Simulation summary

Formula	Space group	Case	Method	Remark	Result	experimental value
Y2PdAuAl4	Amm2	(010) surface, 6.5 Å film	r²SCAN	-	mean distance to the closest neighbouring atom 2.681 Å; separation of the film's two opposite outermost atomic planes 4.516 Å; minimum atomic pair distance r_min 2.555 Å	-
Sn2Si5C	Pm, No. 6	point defect As_C, sublattice concentration 1/4	optB88-vdW	-	density of states within about 0.4 eV of the Fermi energy 0.200 states/eV per atom	-
Mg4CuZn (100) surface	I422, No. 97	d_slab = 9.8 Å	HSE12s	-	workfunction 3.58 eV	-
ScTiAg4	P4/mmm	-	GGA-PBEsol	-	elastic constant C13 85.08 GPa; elastic constant C33 198.8 GPa; elastic constant C44 64.59 GPa; maximum local spin moment 0.462 μ_B; Poisson's ratio from the Hill-averaged bulk and shear moduli 0.365	-
CoPtNi2Si2	P4mm, No. 99	-	GGA-PBEsol	-	mean atomic volume 11.8 Å³/atom	-
Sn2S2TeSe	Pmc21	-	LDA	-	formation energy -0.34 eV per atom	-
TiV2	I4/mmm, No. 139	-	MEAM (force field)	doubtful: it relaxed to a cell whose proportions differ from the given one's by over 8%	mean atomic volume 15.2 Å³/atom	-
TiVN	P4/nmm, No. 129	-	r²SCAN	-	density of states within about 0.4 eV of the Fermi energy 0.466 states/eV per atom	-
BaCaS2	P63/mmc	(11-20) surface, 6.2 Å film	HISS	-	CBM depth below vacuum 1.59 eV	-
Ba3Sr2Ca	Cmmm, No. 65	point defect O_i^×, 24 atoms/cell	r2SCAN+D3(BJ)	-	density of states within about 0.4 eV of the Fermi energy 1.354 states/eV per atom	-
wolframite-type FeNbO4	-	point defect H_i^×, 24 atoms/cell	GGA-PBEsol	-	net μ_spin per cell 17 μ_B; maximum local spin moment 3.893 μ_B	-
Cd2Zn3Se5 (11-20) surface	R3m, No. 160	d_slab = 4.1 Å	r2SCAN+D3(BJ)-ATM	-	E_surf 0.39 J/m^2	-
ScFe4Si2	P4_2/mnm, No. 136	-	GGA-PBEsol	-	density of states within about 0.4 eV of the Fermi energy 0.846 states/eV per atom; near-EF spin polarization -3.51 %; maximum local spin moment 0.939 μ_B	-
Cu2TeCl6	R-3, No. 148	freestanding sheet, 1L	SevenNet-0+D3(BJ) (machine-learned potential)	-	formation energy -0.58 eV per atom	-
Pt7Ag5	P2/m	(100) surface, 17.8 Å film	r2SCAN+SOC	doubtful: it includes the strain energy of another functional's geometry	E_surf 1.74 J/m^2	-
L12 MnPt3	Pm-3m	(311) surface, 7.0 Å film	GGA-PBEsol	-	workfunction 5.14 eV	-
HfPo (001) surface	Fm-3m, No. 225	d_slab = 11.9 Å	r²SCAN	-	mean distance to the closest neighbouring atom 2.991 Å; separation of the film's two opposite outermost atomic planes 11.12 Å; minimum atomic pair distance r_min 2.990 Å	-
YAuOSe	Cmme, No. 67	point defect N_O, sublattice concentration 1/8	r²SCAN	-	substitution energy 4.70 eV	-
Ni2SiO4	Fd-3m	-	rSCAN	-	maximum local spin moment 1.659 μ_B	Ni2SiO4 (Pnma): ordered moment 2.03 μB (for Ni, 2 K, neutron powder diffraction)
Hf2RuZn (110) surface	P4/mmm, No. 123	d_slab = 13.6 Å	rMS-RPBEl	doubtful: it includes the strain energy of another functional's geometry	E_surf 1.85 J/m^2	-
InSn3Se4 (110) surface	P4/mmm, No. 123	d_slab = 14.8 Å	r²SCAN	-	workfunction 4.15 eV	-
ZrSnSiGeO8	I-4m2, No. 119	-	BLYP	-	harmonic average of the effective mass of holes over crystal directions 2.777 m₀; GH 70.24 GPa; VRH-averaged elastic modulus E 182.7 GPa; elastic constant C11 273.1 GPa; elastic constant C12 33.77 GPa; elastic constant C13 109.6 GPa	-
In3Ga2Te5	I4/mmm, No. 139	-	HSE06	-	density of states within about 0.2 eV of the Fermi energy 0.376 states/eV per atom	-
BaAuNiSn2 (100) surface	P4/nmm, No. 129	d_slab = 9.4 Å	r2SCAN+rVV10	-	E_surf 0.93 J/m^2	-